{"formula": "La-Y-Fe compound LaYFe₄", "sg": "F4̄3m, no. 216", "case": "double counting: fixed, kelvin: 600", "xc": "PBEsol+DMFT at 600 K with a fixed double counting", "smaller of the magnetic-ion shares of the valence and conduction band edge states in DMFT, taken as 0 when no gap exists or a wide band sets it [%]": 0.0, "mean long-time local moment on iron in dynamical mean-field theory [μB]": 1.6}
{"formula": "Li-Ti-Ni-Al compound LiTiNiAl", "sg": "F4̄3m, no. 216", "xc": "r²SCAN", "enthalpy of formation [eV per atom]": -0.48}
{"formula": "V₃Ni₃BeSi₂ (vanadium nickel beryllium silicide)", "sg": "P6̄2m, no. 189", "xc": "r²SCAN", "V/N [Å^3/atom]": 11.6}
{"formula": "Mn₈Al₉Si₇ (manganese aluminum silicide)", "sg": "P4mm, no. 99", "case": "double counting: fixed, kelvin: 300", "xc": "PBEsol+DMFT at 300 K with a fixed double counting", "smaller of the magnetic-ion shares of the valence and conduction band edge states in DMFT, taken as 0 when no gap exists or a wide band sets it [%]": 0.0}
{"formula": "CaEu₂H₆ (calcium europium hydride)", "sg": "P6̄2m, no. 189", "xc": "HSE", "enthalpy of formation [eV per atom]": -0.61}
{"formula": "La₂CoOs₃B₄ (lanthanum cobalt osmium boride)", "sg": "C2, no. 5", "xc": "r²SCAN", "ρ [g/cc]": 10.64, "energy above the convex hull of competing phases [meV/atom]": 4, "cohesive energy Ec [eV per atom]": 6.66, "DOS at the Fermi level [per eV per atom]": 0.29}
{"formula": "octasulfur monoxide", "sg": "P2₁, no. 4", "xc": "r2SCAN+D4", "V/N [Å^3/atom]": 24.4, "experiment": "S8O (Pca21): volume 23.66 Å³/atom (diffraction)"}
{"formula": "Pd-Bi compound Pd₄Bi", "sg": "I4/m, no. 87", "xc": "GGA-PBE", "V/N [Å^3/atom]": 17.2}
{"formula": "Li₄CaO₃ (lithium calcium oxide)", "sg": "R3̄m, no. 166", "xc": "r2SCAN+U ΔSCF, scaled to measurement", "energy of the first 4f → 5d absorption band of Eu²⁺ [eV]": 1.95, "5d → 4f emission energy Eem of Eu²⁺ [eV]": 1.65}
{"formula": "cubic perovskite strontium metasilicate", "xc": "HSE", "computed lowest direct bandgap [eV]": 5.41}
{"formula": "Na₄CoO₃ (sodium cobalt oxide)", "sg": "Cc, no. 9", "xc": "r²SCAN", "maximum atomic magnetic moment μ_max [μB]": 2.30, "saturation magnetisation μ_0M_s [T]": 0.00, "FM stabilisation energy against the most favourable competing order [meV per magnetic atom]": -6}
{"formula": "Cs-Tl-Sn compound Cs₃TlSn₄", "sg": "Ama2, no. 40", "xc": "GGA-PBE", "V/N [Å^3/atom]": 50.1}